Computed values

compound, space group, system, experimental value, functional, remark, result
Sn3TiS8, #156, "neutral S on the Sn site (site 3 of 3), calculated in a cell of 48 atoms", -, HSE03, "doubtful: the cells may differ in a second way, such as a distortion that only some of them made, so their differences needn't come from the stated change", theoretical largest energy gap near the Fermi level 1.255 eV; theoretical HOMO-LUMO energy gap ΔE_HL 1.255 eV
Al5In2Sb7, #119, -, -, HSE06, -, theoretical largest energy gap near the Fermi level 1.553 eV; theoretical HOMO-LUMO energy gap ΔE_HL 1.553 eV
MoVGe4, #67, -, -, PBEsol, -, elastic Debye temperature θ_D 528.6 K
Zn3Pd2PtMg3, #189, "neutral O interstitial, calculated in a cell of 27 atoms", -, r2SCAN, -, max. displacement of host atoms 0.726 angstrom
AlGaAsSb, #26, -, -, PET-OMat-S (machine-learned potential), -, wavenumber of the lowest-lying optical phonon at the Brillouin zone centre (negative if imaginary) 49.02 1/cm
AgBa2 (101), #139, 11.7 Å slab, -, HSE06, -, DOS within ~0.2 eV of E_F 0.974 states/eV per atom
U2PN2, #139, -, "U2PN2 (P-3m1): ordered moment 1.7 μB (for U, 4 K, neutron diffraction)", PBEsol+SOC, doubtful, largest local magnetic moment (spin contribution) 0.687 μB; maximum absolute m_orb over all atomic sites 0.496 μB
Pt5Rh2Ag2, #44, -, -, LDA, -, mean atomic volume 14.7 A^3/atom